Calculated properties

## K₂ZnGeCl₆ (R3)
DFT-HSE06 results
remark: doubtful: two programs disagree under PBEsol
calculated minimum vertical band gap: 4.897 eV

## InIrZrMg (#216), -1.5% biaxial strain in the (001) plane
DFT-HSE06 results
calculated minimum vertical band gap: 1.858 eV
strain energy: 3.136 meV per atom
avg. in-plane stress (+ = tension): -1.797 GPa

## ordered Mg$_{0.5}$Cd$_{0.5}$Se$_{0.25}$Te$_{0.75}$ (#42)
GW (G0W0@HSE06) results
calculated minimum vertical band gap: 2.689 eV

## ordered In$_{0.25}$Al$_{0.75}$P (#121)
LAK results
calculated minimum vertical band gap: 2.438 eV

## Mg$_{6}$S$_{5}$ (#12)
DFT-r2SCAN results
calculated minimum vertical band gap: 1.703 eV

## ZrCa$_{6}$Se$_{8}$ (#225), at 4 GPa
PBEsol0 results
calculated minimum vertical band gap: 2.931 eV

## InCl (#63), +1.5% biaxial strain in the (001) plane, other dimensions held
DFT-HSE06 results
calculated minimum vertical band gap: 2.014 eV

## Ga$_{2}$MgSe$_{4}$ (#111)
r2SCAN+D3(BJ) results
calculated minimum vertical band gap: 1.809 eV
measured: Ga2MgSe4 (defect chalcopyrite-like, tetragonal, I-4): band gap 2.96 eV (powder, 300 K, UV-Vis-NIR diffuse reflectance)

## In3GaAlN5 (R3m), -3% biaxial strain in the (10-10) plane
B3LYP results
calculated minimum vertical band gap: 1.668 eV
strain energy: 23.98 meV per atom
avg. in-plane stress (+ = tension): -9.332 GPa

## Cd$_{4}$PbSe$_{5}$ (#44), +3.6% shear strain between [100] and [010]
DFT-r2SCAN results
calculated minimum vertical band gap: 1.807 eV

## Zn$_{2}$MgS$_{2}$Se (#119), +2.25% shear strain between [110] and [001]
DFT-PBEsol results
calculated minimum vertical band gap: 1.901 eV

## BaBO3 (P1), at 3 GPa
DFT-r2SCAN results
calculated minimum vertical band gap: 4.490 eV

## ordered Hf$_{0.5}$Zr$_{0.5}$GeO$_{4}$ (#8), at 10 GPa
r2SCANh+SOC results
calculated minimum vertical band gap: 5.721 eV

## PbBrI (#166), +2% biaxial strain in the (0001) plane
r2SCAN+D3(BJ) results
calculated minimum vertical band gap: 2.552 eV

## ordered Cd$_{0.5}$Hg$_{0.5}$S$_{0.25}$Se$_{0.25}$Te$_{0.5}$ (#35)
sX-LDA results
calculated minimum vertical band gap: 0.312 eV

## K2HgSiS3Se (Cm)
RS-DDH results
calculated minimum vertical band gap: 2.892 eV

## YAg$_{2}$NaCl$_{6}$ (#148)
DFT-PBEsol results
calculated minimum vertical band gap: 3.145 eV

## ordered In$_{0.5}$Al$_{0.5}$P (#156), -2.25% uniaxial strain along [0001]
QSGW results
calculated minimum vertical band gap: 2.682 eV
measured: In0.5Al0.5P (zincblende random alloy, F-43m): smallest direct gap 2.6 eV (film, low-temperature optical absorption)

## TeSeO$_{6}$ (#148), +1.2% uniaxial strain along [0001]
N12-SX results
calculated minimum vertical band gap: 2.603 eV

## C$_{3}$H$_{12}$GaN (#160)
vdW-DF-cx results
calculated minimum vertical band gap: 5.771 eV

## As$_{2}$Se$_{3}$ (#62)
HSE06+D3(BJ) results
calculated minimum vertical band gap: 1.112 eV
measured: As2Se3 (phase not stated): smallest direct gap 2.2 eV (single crystal, optical absorption and photoconduction)

## ordered Cd$_{0.25}$Zn$_{0.75}$Se$_{0.75}$Te$_{0.25}$ (#25), +1.2% uniaxial strain along [010]
DFT-r2SCAN results
calculated minimum vertical band gap: 1.316 eV

## AlIn$_{6}$Sb$_{7}$ (#160)
B3LYP+SOC results
calculated minimum vertical band gap: 0.265 eV

## Ag$_{2}$SrS$_{2}$ (#164)
DFT-HSE06 results
calculated minimum vertical band gap: 1.839 eV
hole effective mass m$_{h}$* harmonically averaged over directions: 0.436 m0
G$_{VRH}$: 27.17 GPa
E$_{Hill}$: 70.41 GPa
c$_{11}$: 97.20 GPa
c$_{12}$: 38.64 GPa